Simulation summary

When the hafnium titanium carbide Hf4TiC5 in R-3m, rhombohedral is calculated with DFT (r2SCAN), the volume is 12 Å³ per atom.

We ran r²SCAN+U on popovite (Cu5O2(AsO4)2) and found that its volume is 12 Å³ per atom.

When NiZn4 in I4/m is calculated with DFT (r2SCAN), the volume is 13 Å³ per atom.

When intermetallic LaAuAl3 in I4mm, tetragonal is calculated with DFT (r2SCAN), the volume is 21 Å³ per atom.

We ran DFT (r2SCAN) on BaCd4Ge2 in Cmmm and found that its volume is 24 Å³ per atom.

We ran hybrid DFT (HSE06) on the calcium lanthanum tantalum oxide Ca2LaTaO6 in Pc, monoclinic and found that its volume is 14 Å³ per atom.

When CdSb4O9 in P2/c, monoclinic is calculated with DFT (r2SCAN), the volume is 14 Å³ per atom.

We ran DFT (r2SCAN) on the hafnium tantalum nitride HfTa2N in P4/nmm, tetragonal and found that its volume is 15 Å³ per atom.

We ran DFT (r2SCAN) on the indium selenide In3Se2 in R-3m, rhombohedral and found that its volume is 28 Å³ per atom.

When rhombohedral Bi2Te3 in R-3m, rhombohedral is calculated with r²SCAN+rVV10, the volume is 35 Å³ per atom. Measurements on it find a volume of 33.95 Å³/atom (diffraction).

We ran DFT (r2SCAN) on the magnesium beryllium arsenide MgBe2As2 in P-3m1, trigonal and found that its volume is 16 Å³ per atom.

When Ag2GaCrO4 in P2/m is calculated with r²SCAN+U, the volume is 12 Å³ per atom.

When YInTe3 in R3m is calculated with r²SCAN+rVV10, the volume is 35 Å³ per atom.

We ran r²SCAN+rVV10 on the cesium magnesium sulfide Cs6MgS4 in P6_3mc, hexagonal and found that its volume is 37 Å³ per atom.

When the lead tin sulfide Pb4SnS5 in I4/mmm, tetragonal is calculated with hybrid DFT (HSE06), the volume is 26 Å³ per atom.

When La2SeS2 in P-3m1 is calculated with HSEsol, the volume is 27 Å³ per atom.

We ran DFT (r2SCAN) on intermetallic Ca4RhIn in F-43m, cubic and found that its volume is 29 Å³ per atom.

We ran r²SCAN+rVV10 on Sr2TeBr2 in P-3m1, trigonal and found that its volume is 35 Å³ per atom.

We ran r²SCANh on LaBiO3 in R3c and found that its volume is 17 Å³ per atom.

We ran r²SCAN+rVV10 on Sc5As2Se4 in C2/m, monoclinic and found that its volume is 22 Å³ per atom.

When Cs2Sb3Te6 in C2/m, monoclinic is calculated with r²SCAN+rVV10, the volume is 38 Å³ per atom.

When intermetallic Ca5Rh2 in C2/c, monoclinic is calculated with DFT (r2SCAN), the volume is 28 Å³ per atom.

We ran HSEsol on ZnSnSbP in Cc, monoclinic and found that its volume is 26 Å³ per atom.

When CoGa4Al in I4/mcm is calculated with DFT (r2SCAN), the volume is 15 Å³ per atom.

When Gd4AsSe3 in I4/mmm, tetragonal is calculated with DFT (r2SCAN), the volume is 25 Å³ per atom.

We ran DFT-PBEsol on the iron gallium silicide Fe5Ga2Si in R-3m, rhombohedral and found that its volume is 11 Å³ per atom.

When the yttrium cobalt oxide Y3CoO6 in R-3, rhombohedral is calculated with DFT (r2SCAN), the volume is 13 Å³ per atom.

When Ag2HgGeSe4 in I-42m, tetragonal is calculated with hybrid DFT (HSE06), the volume is 27 Å³ per atom.

We ran HSE06+D3 on the bismuth scandium telluride BiScTe3 in R3m, rhombohedral and found that its volume is 30 Å³ per atom.

When the strontium zirconium titanium oxide Sr4ZrTi3O12 in I4mm, tetragonal is calculated with DFT (r2SCAN), the volume is 13 Å³ per atom.

We ran DFT (r2SCAN) on LiSmSn in P63mc and found that its volume is 24 Å³ per atom.

We ran r²SCAN+rVV10 on RbH3P2O6 in P-1 and found that its volume is 13 Å³ per atom.